1. Li3As (Pm-3m): MACE-MPA-0 (machine-learned potential) atomic volume 15.6 Å^3/atom; vs experiment: Li3As (P63/mmc): volume 16.27 Å³/atom (diffraction)
2. CaCd3 (Pm-3m), (111) surface, 5.3 Å film: revPBE (remark: doubtful) DOS within ~0.2 eV of E_F 0.637 states/eV per atom
3. Cs2Pb2BrCl5 (I4/mmm): r²SCAN (remark: doubtful: the cell and its end members may not have kept one structure) mixing enthalpy with respect to Pm-3m CsPbBr₃ and Pm-3m CsPbCl₃ 1.659 meV/atom
4. γ-MoC (P-6m2), (11-20)-oriented surface, d_slab = 10.1 Å: r²SCAN work function Φ 4.22 eV; vs experiment: MoC (phase not stated): work function 3.8 eV
5. 4H-Au (P63/mmc), (0001) surface, 11.9 Å film: EAM (force field) surface energy per unit area 0.78 J m-2; vs experiment: Au (Fm-3m): mean surface energy 1.41 J/m² (at melting point, in vacuum, zero creep)
6. half-Heusler YNiBi: r²SCAN atomic volume 22.4 Å^3/atom
7. PbGe11 (P3m1), Sb substituting for Pb, 1 in 4: r²SCAN DOS within ~0.4 eV of E_F 0.119 states/eV per atom
8. khatyrkite (Al₂Cu), (101)-oriented surface, d_slab = 5.6 Å: GGA-PBEsol surface energy per unit area 1.30 J m-2